Calculated properties

* AlGaP2 (space group P-4m2, no. 115), -0.8% biaxial strain in the (110) plane: PBEsol V/N 20 Å³ per atom
* As2Ga2In5P5 (space group R3m, no. 160), +1.5% biaxial strain in the (0001) plane: r2SCAN+D3(BJ)-ATM V/N 25 Å³ per atom
* PtSi (space group Pm-3m, no. 221): HSE06 V/N 14 Å³ per atom [expt.: PtSi (Pnma): volume 14.95 Å³/atom (diffraction)]
* Fe4HfPd (space group F-43m, no. 216): PBEsol V/N 13 Å³ per atom
* Si3Sn2 (space group C2/m, no. 12): PBEsol V/N 25 Å³ per atom
* AlLaPdZn2 (space group Imm2, no. 44): HSE06 V/N 20 Å³ per atom
* GaAlBP3 (space group P3m1), +1.5% biaxial strain in the (0001) plane: r2SCAN V/N 18 Å³ per atom
* Li3Y6Al2In (space group Immm): HSE12s V/N 25 Å³ per atom
* Cd2Pb2S3Se (space group C2, no. 5): PET-MAD-S 1.6 (machine-learned potential) V/N 24 Å³ per atom
* Cd4S3Se2Sr (space group Immm, no. 71): PBEsol V/N 22 Å³ per atom
* HfZr3 (space group Pmm2, no. 25): r2SCAN V/N 23 Å³ per atom
* BiO6Ra2Y (space group C2/m, no. 12): PBEsol V/N 16 Å³ per atom
* GaAl3As2Sb2 (space group Cm): r2SCAN50 V/N 25 Å³ per atom
* Pb2SeTe (space group P4/nmm): GFN1-xTB (tight binding) V/N 28 Å³ per atom
* AgLa2Rh2 (space group P2/m, no. 10), +1.2% biaxial strain in the (001) plane: PET-MAD-S 1.6 (machine-learned potential) V/N 24 Å³ per atom
* Cl3Pu (space group P6_3/m, no. 176), +1.5% biaxial strain in the (0001) plane: SOGGA V/N 24 Å³ per atom [expt.: unstrained Cl3Pu (P63/m): volume 24.99 Å³/atom (diffraction)]
* Ag2BaSSe3Si (space group Cm, no. 8): PBEsol V/N 24 Å³ per atom
* Nb4CuGaC2 (space group P-6m2): SevenNet-0 (machine-learned potential) V/N 14 Å³ per atom
* Al3Cu4W (space group P4/mmm, no. 123): HSE06 (remark: doubtful: it relaxed to a cell whose proportions differ from the given one's by over 8%) V/N 13 Å³ per atom
* Au3Sc2Y (space group P4/mmm, no. 123): r2SCAN V/N 21 Å³ per atom
* Ba2GaO6Ta (space group Fm-3m, no. 225): LDA V/N 13 Å³ per atom
* In6Ir (space group P4/mmm, no. 123), -3% biaxial strain in the (001) plane: PET-OMAD-S (machine-learned potential) V/N 23 Å³ per atom
* Mg2O8W3 (space group P6_3mc, no. 186): r2SCAN (remark: doubtful: the cells may differ in a second way, such as a distortion that only some of them made, so their differences needn't come from the stated change) V/N 12 Å³ per atom
* S4Se2Zr3 (space group P3m1, no. 156): r2SCAN+D3(BJ) V/N 24 Å³ per atom